First-principles data

HSE gives Cd2Zn3Se3Te2 (R3m) (at 1.5 GPa) a change in volume of -2.754 %. r²SCAN gives TiIrRhCd (F-43m) a volume of 15 Å³ per atom. G0W0+BSE predicts that antipolar orthorhombic ZrO2 (shear strain of +4.5% between the [010] and [001] directions) has a refractive index at 589 nm with excitons of 2.329. Experiment gives unstrained ZrO2 (phase not stated) a refractive index of 2.2 (at 633 nm). HSE06+D3(BJ) predicts that C16H12N2O8PtS4 (P-1) (remark: doubtful: the cell isn't fully relaxed) has a calculated smallest direct gap of 2.137 eV and a hole mass (harmonic mean over directions) of 7.592 m_e. PBEsol+DMFT predicts that VFeRhPt (Pmmm) (at 6 GPa) has a largest lasting moment of a d shell in the paramagnet of 1.101 μB, a largest instantaneous moment of a d shell of 2.107 μB and a mass enhancement of the quasiparticles of 1.959. GGA-PBEsol gives Hf3RuC2N2 (R-3m) (in the unit cell of Hf3TaC2N2) a density of states within about 0.2 eV of the Fermi level of 0.406 states/eV per atom. r²SCAN+D3(BJ) predicts that C10H10Cl6IN2P (C2/m) has a mean electron mass of 1.18 electron masses. revTPSS gives cubic LaFeO3 (Pm-3m) a calculated band gap of 0.0 eV. HSE predicts that PtNi6Cu (P4/mmm) has a density of states within about 0.2 eV of the Fermi level of 0.304 states/eV per atom, a spin polarisation near the Fermi level of -36.81 % and a largest spin moment on one atom of 1.146 μB. PET-OMat-S (machine-learned potential) predicts that In4HgTe3 (Fmmm) has a volume of 31 Å³ per atom. GGA-PBEsol gives ZnV2O4 (I41/amd) (biaxial ε∥ = +3%, (100) plane) a volume of 11 Å³ per atom. Experimentally, unstrained ZnV2O4 (Fd-3m) has a volume of 10.62 Å³/atom (diffraction). PET-OMat-S (machine-learned potential) gives Ag7Pd2 (I4/mmm) an elastic constant C44 of 47.14 GPa, a Poisson's ratio (Hill average) of 0.368, a longitudinal speed of sound in a polycrystal of 3.670 km/s, a transverse speed of sound in a polycrystal of 1.678 km/s and an elastic Debye temperature of 218.2 K. DD-RSH-CAM gives ordered Hf0.25Zr0.75O2 (I-42m) an onset of strong absorption (10 per μm) of 6.996 eV, a reflectance at 589 nm of 12.31 %, a refractive index at 589 nm of 2.081, an extinction coefficient at 589 nm of 0.000, a refractive index at 193 nm of 2.527 and an extinction coefficient at 193 nm of 0.000. PET-OMat-S (machine-learned potential) gives Pt2Ni3Al5 (P2/m) (-2.4% uniaxial deformation along [001]) a volume of 13 Å³ per atom. GGA-PBEsol gives USiS (P4/nmm) a density of states within about 0.2 eV of the Fermi level of 1.504 states/eV per atom, a spin polarisation near the Fermi level of 63.67 %, a shear modulus (Hill average) of 83.10 GPa, a Young's modulus (Hill average) of 201.0 GPa, an elastic constant C11 of 236.0 GPa and an elastic constant C12 of 140.2 GPa. r²SCAN predicts that AsTe (Fm-3m) (+1% uniaxial deformation along [001]) has a density of states within about 0.2 eV of the Fermi level of 0.485 states/eV per atom, a mean Fermi velocity of 15.75 10⁵ m/s, an energy relative to the unstrained cell of 0.943 meV/atom and a uniaxial stress, positive in tension of 1.264 GPa. GGA-PBEsol predicts that V4Cr (R-3m) (-2% uniaxial strain along [0001]) has a density of states within about 0.2 eV of the Fermi level of 1.445 states/eV per atom, an energy relative to the unstrained cell of 2.111 meV/atom and a uniaxial stress, positive in tension of -2.215 GPa. EAM (force field) predicts that Fe3CoPtNi7 (Pmmm) has a shear modulus (Hill average) of 63.11 GPa, a Young's modulus (Hill average) of 168.2 GPa, a Poisson's ratio (Hill average) of 0.333, a longitudinal speed of sound in a polycrystal of 4.963 km/s, a transverse speed of sound in a polycrystal of 2.485 km/s and an elastic Debye temperature of 370.1 K. r²SCAN predicts that AlB2-type MnB2 (shear strain of +2.25% between the [1-100] and [0001] directions) has a mean distance to the nearest neighbour of 1.915 Å, a shortest distance from Mn to its first shell of neighbours of 2.275 Å and a longest distance from Mn to its first shell of neighbours of 2.326 Å. rVV10 gives NiCl2 (P21/c) (on the lattice of PdCl2) a shear modulus (Hill average) of 9.81 GPa, a Young's modulus (Hill average) of 24.00 GPa and a Poisson's ratio (Hill average) of 0.224. HSE predicts that Li3NbO4 (P2/c) has a calculated smallest direct gap of 5.673 eV. PBEsol+U+SOC gives MgYCu2 (Fm-3m) a density of states within about 0.2 eV of the Fermi level of 0.800 states/eV per atom. optB86b-vdW gives Ag8CuSn3 (P3m1) (P = 2 GPa) (remark: doubtful) a density of states within about 0.4 eV of the Fermi level of 0.356 states/eV per atom. MACE-MPA-0 (machine-learned potential) gives LaMn2Si2N (Cmmm) (+1% uniaxial strain along [100], other dimensions held) an energy relative to the unstrained cell of 1.239 meV/atom and a uniaxial stress, positive in tension of 2.738 GPa.